zinc diphosphide (ZnP2) [#33] / hybrid DFT (HSE06) / theoretical minimum vertical gap between the valence and conduction bands: 2.55 eV [observed: ZnP2 (P43212): smallest direct gap 2.46 eV (at an unstated temperature)]
AsBrMg2 [#122] / hybrid DFT (HSE06) / theoretical minimum vertical gap between the valence and conduction bands: 2.45 eV